Within PBEsol+D3, zinc metasilicate [Imm2] (-1% biaxial strain in the (010) plane) is found to have a hole mass (harmonic mean over directions) of 0.984 m_e.
Within DFT-PBE, InAlO3 [P63/mmc] (-1% biaxial strain in the (10-10) plane) is found to have an energy relative to the unstrained cell of 2.097 meV/atom and a mean in-plane stress, positive in tension of -2.984 GPa.
Within DFT-PBEsol, LaGdCuO4 [Cmmm] is found to have a net magnetic moment of 1.00 μB per atom.
Within DFT-PBE, Zn3InScO6 [R3m] is found to have a hole mass (harmonic mean over directions) of 1.476 m_e.
MoReSe4 [P-6m2] was studied in optB88-vdW, where its volume equals 21.6 Å³ per atom.
Within PET-OMAD-S (machine-learned potential), Ga5P2As2Sb [R3m] is found to have a shear modulus (Hill average) of 35.92 GPa, a Young's modulus (Hill average) of 90.97 GPa, an elastic constant C11 of 117.6 GPa, an elastic constant C12 of 40.90 GPa, an elastic constant C13 of 33.88 GPa and an elastic constant C33 of 131.7 GPa.
Within DFT-PBEsol, HfTa [C2/m] is found to have a density of states within about 0.2 eV of the Fermi level of 1.309 states/eV per atom.
In experiments on PbFCl (P4/nmm), the band gap is 5.2 eV (single crystal, reflection spectroscopy). Within AM05, PbFCl [F-43m] is found to have a theoretical band gap of 3.76 eV.
Within DFT-PBE, Ti3GeO8 [Pm] is found to have a volume of 16.2 Å³ per atom.
In6P2AsSb3 [Pmm2] was studied in PET-OMAD-S (machine-learned potential), where its elastic Debye temperature equals 214.3 K.
BaZrNi8Sn2 [Cmmm] (-0.75% uniaxial strain along [100]) was studied in DFT-PBE, where its volume equals 15.8 Å³ per atom.
Within HSE06@PBE, ordered Mg0.5Zn0.5Te [P-4m2] is found to have a theoretical band gap of 2.24 eV.
When LaAs (Fm-3m) is measured, the volume is 28.72 Å³/atom (diffraction). rock-salt lanthanum monoarsenide was studied in PET-OMAD-S (machine-learned potential), where its volume equals 28.9 Å³ per atom.
Within DFT-PBE, TaWRh3Co3 [P-4m2] is found to have a net magnetic moment of 0.07 μB per atom.
Within DFT-HSE06, CuBiSbCl [R3m] (at 1 GPa) is found to have a theoretical smallest direct gap of 1.429 eV.
Within DFT-PBE, MnPtNi2 [R-3m] (remark: not the ground state) is found to have a net magnetic moment of 1.06 μB per atom.
Ti8CN3 [C222] was studied in DFT (LDA), where its volume equals 12.3 Å³ per atom.
Within DFT-r2SCAN, tetragonal PbTiO3 [P4mm] (-1.2% biaxial strain in the (110) plane) is found to have a theoretical band gap of 2.10 eV.
When NbC (Fm-3m) is measured, the zone-centre TO phonon is 17 THz (zone-centre optical mode, TO and LO not distinguished). Within DFT (LDA), cubic columbium carbide (remark: without LO-TO splitting) is found to have a highest zone-center phonon frequency of 555 cm⁻¹.
Within DFT-PBEsol, CoNi3Cu2Sn2 [Pm] (+2.4% biaxial strain in the (010) plane, other dimensions held) is found to have a mean distance to the nearest neighbour of 2.582 Å, a shortest distance from Sn to its first shell of neighbours of 2.642 Å and a longest distance from Sn to its first shell of neighbours of 2.760 Å.
Within DFT-PBEsol, YAuTi2O6 [Pmn21] is found to have a hole mass (harmonic mean over directions) of 2.845 m_e.
Within r2SCAN+rVV10, TiSnS4 [P-3m1] (+1.2% biaxial strain in the (0001) plane) is found to have a theoretical band gap of 0.45 eV.
KAlSTe [Pmm2] was studied in MACE-MPA-0 (machine-learned potential), where its formation energy equals -0.88 eV per atom.
PbSi7C8 [P3m1] (-1% uniaxial strain along [0001]) was studied in DFT-PBE (remark: doubtful: the gap is so narrow that the bands may be crossed or inverted), where its theoretical smallest direct gap equals 0.976 eV.